Formula, Symmetry, System, Functional, Remark, Result, observed
AlBN2, Cm, -0.5% (001) biaxial strain, r2SCAN+rVV10, doubtful, directional harmonic mean hole mass ⟨1/m_h*⟩⁻¹ 0.934 mₑ, -
LiCrO2 (lithium chromium oxide), C2/m, -, DFT-PBE, -, directional harmonic mean hole mass ⟨1/m_h*⟩⁻¹ 2.393 mₑ; largest single-site spin moment (m_max) 2.675 Bohr magnetons, "LiCrO2 (R-3m): ordered moment = 2.68 μB (for Cr, give or take 0.13)"
WMoS2Se2, P3m1, -3.6% biaxial strain in the (0001) plane, PBE+D3(BJ), doubtful: the gap is so narrow that the bands may be inverted, directional harmonic mean hole mass ⟨1/m_h*⟩⁻¹ 0.858 mₑ, -
PbCdSSe, R3m, "+3% (0001) biaxial strain, out-of-plane dimension fixed", LAK, -, directional harmonic mean hole mass ⟨1/m_h*⟩⁻¹ 0.650 mₑ, -
Ga4ScAlN6 (gallium scandium aluminum nitride), Cm, "uniaxial [001] strain of -3.6%, laterally clamped", DFT (r2SCAN), -, directional harmonic mean hole mass ⟨1/m_h*⟩⁻¹ 0.725 mₑ; uniaxial tensile stress (negative in compression) -11.40 GPa, -
In2SeS, R3m, -, DFT (LDA), doubtful: the gap is so narrow that the bands may be inverted, directional harmonic mean hole mass ⟨1/m_h*⟩⁻¹ 0.096 mₑ, -
4H-SiC, P6_3mc, -3% (0001) biaxial strain, PBE+D3, -, directional harmonic mean hole mass ⟨1/m_h*⟩⁻¹ 0.759 mₑ, "unstrained SiC (4H, P63mc): hole mass = 1 m_e (density-of-states)"
CuAlCl4 (copper aluminum chloride), Cmmm, -, PBE+D3(BJ), doubtful, directional harmonic mean hole mass ⟨1/m_h*⟩⁻¹ 2.359 mₑ, -